Formula  Space group  Case  measured  Theory  Remark  Calculated minimum vertical band gap [eV]
ScGaY2N4  Cmmm  -  -  WC  -  0.558
Ba2C2Te  No. 12  -  -  MS-PBEl  -  2.383
Hg3SSe2  No. 156  under uniaxial strain of -2.4% in the [11-20] direction  -  PBE0  doubtful: the k-mesh, or the interpolation on it, may be too coarse  0.501
Se6SnTiZr  No. 146  lattice fixed to that of HfZrSnSe6  -  r2SCAN+rVV10  doubtful: the gap is so narrow that the bands may be crossed or inverted  0.544
Mg2O3Zn  No. 71  shear strain of +2.4% between the [010] and [100] directions  -  LDA  -  3.494
O8PbSi3  No. 10  -  -  HSE  -  2.873
zinc silicon nitride  No. 122  -  -  LDA  -  3.391
S2Te5Zn7  No. 160  -  -  HSE  -  1.312
strontium yttrium oxide  No. 63  lattice fixed to that of SrSc2O4  unstrained SrY2O4 (Pnma): band gap = 6.1 eV (vacuum-ultraviolet reflectance)  HSEsol+SOC  -  4.519
CdPb2S6Sn3  No. 12  -  -  ωB97X  doubtful  5.267
HfS6Se4Sn4  No. 156  under biaxial strain of +1.5% in the (0001) plane  -  DSH  -  1.845
NaAgHgGeSSe3  P1  -1% biaxial strain in the (010) plane  -  r²SCAN  -  0.790
rock-salt lead selenide  -  2 GPa  PbSe (rocksalt, Fm-3m) at ambient pressure: smallest direct gap = 0.29 eV (300 K, direct)  HSE  -  0.640
GePb4Se3Te2  No. 160  lattice fixed to that of Pb4SnSe3Te2  -  DD-r2SCANH  doubtful: the cells may differ in a second way, such as a distortion that only some of them made, so their differences needn't come from the stated change  1.030
silver aluminum selenide  No. 166  -  AgAlSe2 (I-42d): band gap = 2.7 eV (powder, diffuse reflectance)  DD-RSH-CAM  -  2.441
orthorhombic cesium lead bromide  -  under uniaxial strain of -1.6% in the [010] direction  -  HSE  -  3.881